Simulation summary

Y2Be2B2O10H4 [No. 4], pH: 7
functional: a Pourbaix diagram (r²SCAN+rVV10, with tabulated energies of ions and oxides)
ΔG_pbx (pH 7, 1.23 V): 0.03 eV atom⁻¹
atomic fraction lost to dissolution or gas evolution at pH 7 and 1.23 V (excluding O and H): 67 %
volume ratio of oxygen-containing solid products to the parent phase at pH 7 and 1.23 V: 0.2